Simulation summary

(10$\bar{1}$0)-oriented Ga$_3$Ir$_2$Mg$_3$Rh surface (P$\bar{6}$2m), 12.6 Å film by r²SCAN → work function 4.2 eV
(0 1 0)-oriented AgAlCu surface (P2$_1$/m), 8.8 Å film by GGA-PBEsol → work function 4.7 eV
(11$\bar{2}$0)-oriented hafnium indium carbide surface (R3m), 4.9 Å film by GGA-PBEsol → work function 3.7 eV
(1 0 0)-oriented Ge$_2$ScY$_2$ surface (P4/mbm), 10.9 Å film by GGA-PBEsol → work function 3.1 eV
(10$\bar{1}$0)-oriented Cu$_5$Rh surface (R32), 6.4 Å film by r²SCAN+SOC → work function 4.5 eV
PtOF2, Se substituting for F (2-fold site) in a sheet, 1 in 16 by DFT-LDA (remark: doubtful) → work function 7.3 eV
(0 0 1)-oriented CoFe$_4$ surface (Fmmm), 9.9 Å film by BEEF-vdW → work function 4.9 eV
(0 1 0)-oriented AlCu surface (P2$_1$/m), 10.0 Å film by GGA-PBEsol → work function 4.7 eV
MoCoGe4 (Pmc21), (110) surface, 9.5 Å film by r²SCAN+rVV10 → work function 4.8 eV
(0 0 1)-oriented rocksalt tantalum(IV) carbide surface (Fm$\bar{3}$m), 8.9 Å film by DFT-LDA → work function 3.9 eV; vs lab value: work function = 4.3 eV ((001) face, experiment quoted from Aizawa)
(1 1 0)-oriented GeHf$_2$Nb surface (P4/mmm), 4.9 Å film by vdW-DF3-opt2 → work function 4.6 eV
(0 1 0)-oriented C$_4$NZr$_5$ surface (Immm), 9.3 Å film by GGA-PBEsol → work function 3.6 eV